DFT results

monoclinic FeTaTe3 (P2_1/m, No. 11) | r2SCAN+rVV10 | largest atom-resolved magnetic moment 2.78 μ_B | spontaneous magnetization 0.00 T | min(E_non-FM) − E_FM -92 meV per magnetic atom
monoclinic LiNi4O5 (C2/m, No. 12) | r2SCAN | largest atom-resolved magnetic moment 1.58 μ_B | spontaneous magnetization 0.00 T | magnitude of the spin polarization at the Fermi level 0.00 % | min(E_non-FM) − E_FM -49 meV per magnetic atom
monoclinic Er2FeSi2 (C2/m, No. 12) | r2SCAN (remark: 4f moments left out) | largest atom-resolved magnetic moment 2.29 μ_B | spontaneous magnetization 0.00 T | magnitude of the spin polarization at the Fermi level 0.00 % | min(E_non-FM) − E_FM -84 meV per magnetic atom
rhombohedral Zr2TiN (R-3m, No. 166) | r2SCAN | largest atom-resolved magnetic moment 1.16 μ_B | spontaneous magnetization 0.00 T | magnitude of the spin polarization at the Fermi level 0.00 % | min(E_non-FM) − E_FM -81 meV per magnetic atom
Au8Sc7TiS16 (R-3m) | r2SCANh | largest atom-resolved magnetic moment 0.79 μ_B | spontaneous magnetization 0.00 T | min(E_non-FM) − E_FM -1 meV per magnetic atom
cubic La3TiO (Pm-3m, No. 221) | PBEsol | largest atom-resolved magnetic moment 1.12 μ_B | spontaneous magnetization 0.00 T | magnitude of the spin polarization at the Fermi level 0.00 % | min(E_non-FM) − E_FM -17 meV per magnetic atom
orthorhombic Y6Co2Hg (Immm, No. 71) | r2SCAN | largest atom-resolved magnetic moment 1.13 μ_B | spontaneous magnetization 0.00 T | magnitude of the spin polarization at the Fermi level 0.00 % | min(E_non-FM) − E_FM -21 meV per magnetic atom
Hf2CoAl3 (P63/mmc) | r2SCAN | largest atom-resolved magnetic moment 1.20 μ_B | spontaneous magnetization 0.21 T | magnitude of the spin polarization at the Fermi level 68 % | min(E_non-FM) − E_FM 43 meV per magnetic atom
hexagonal EuZnGe (P6_3/mmc, No. 194) | r2SCAN+rVV10 | largest atom-resolved magnetic moment 6.80 μ_B | spontaneous magnetization 1.22 T | magnitude of the spin polarization at the Fermi level 95 % | min(E_non-FM) − E_FM 36 meV per magnetic atom; vs experimental value: saturation moment per atom = 2.333 μB (hexagonal ZrBeSi-type, single crystal, in a saturating field, 1.8 K, SQUID magnetometry)
L11 PdPt | r2SCAN+rVV10 (remark: the magnetic order is undecided) | largest atom-resolved magnetic moment 0.36 μ_B | spontaneous magnetization 0.26 T | magnitude of the spin polarization at the Fermi level 26 % | min(E_non-FM) − E_FM 2 meV per magnetic atom
monoclinic CuMg2IrO6 (P2_1/c, No. 14) | r2SCAN | largest atom-resolved magnetic moment 0.89 μ_B | spontaneous magnetization 0.00 T | magnitude of the spin polarization at the Fermi level 0.00 % | min(E_non-FM) − E_FM -22 meV per magnetic atom
GdBiSe3 (R3m) | r2SCAN+rVV10 | largest atom-resolved magnetic moment 6.98 μ_B | spontaneous magnetization 0.00 T | min(E_non-FM) − E_FM -1 meV per magnetic atom